Computed values

Calculations on rhombohedral HgP (R$\bar{3}$m, #166) with G0W0 with spin-orbit coupling yield a calculated energy gap of 0.7 eV. With DFT-HSE06, we obtain for hexagonal scandium oxysulfide (Sc$_2$O$_2$S) (P6$_3$/mmc, #194) a calculated energy gap of 3.2 eV. With r2SCAN+rVV10, we obtain for Ba4Pt3O9 (P1) a calculated energy gap of 2.1 eV. Calculations on La3SiO2N3 (Fmm2) with DFT-r2SCAN yield a calculated energy gap of 1.8 eV. Calculations on Ba2BiFeS5 (Pnma) with r2SCANh yield a calculated energy gap of 2.2 eV. When it is measured, the band gap is 1.28 eV (orthorhombic Pnma, powder, UV-vis-NIR absorption). With DFT-HSE06, we obtain for rhombohedral BiSb$_3$Te$_3$ (R$\bar{3}$m, #166) a calculated energy gap of 0.0 eV. With G0W0 with spin-orbit coupling, we obtain for orthorhombic ordered PbZr$_{0.2}$Ti$_{0.8}$O$_3$ (Cmm2, #35) a calculated energy gap of 3.6 eV. With DFT-r2SCAN, we obtain for rhombohedral ZrAl$_8$C$_7$ (R$\bar{3}$m, #166) a calculated energy gap of 0.0 eV. With DFT-HSE06, we obtain for monoclinic CsBi$_4$Se$_7$ (C2/m, #12) a calculated energy gap of 1.4 eV. With DD-RSH-CAM with spin-orbit coupling, we obtain for monoclinic SbSe$_2$ (C2/m, #12) a calculated energy gap of 1.1 eV. With DFT-HSE06, we obtain for cubic thallium magnesium fluoride (TlMgF$_3$) (Pm$\bar{3}$m, #221) a calculated energy gap of 5.2 eV. Calculations on trigonal SrCa$_2$P$_2$ (P$\bar{3}$m1, #164) with r2SCAN+rVV10 yield a calculated energy gap of 1.9 eV. With DFT-HSE06, we obtain for cubic FeTeSe (P2$_1$3, #198) a calculated energy gap of 0.3 eV. Calculations on trigonal GaGeO$_3$ (P$\bar{3}$1m, #162) (start: r²SCAN) with GW (G₀W₀@r2SCAN) yield a calculated energy gap of 4.7 eV. With DFT-HSE06, we obtain for orthorhombic HgCd$_2$Se$_2$S (Cmc2$_1$, #36) a calculated energy gap of 1.1 eV. With DFT-HSE06, we obtain for Cu2Al2TeS3 (C2) a calculated energy gap of 2.4 eV.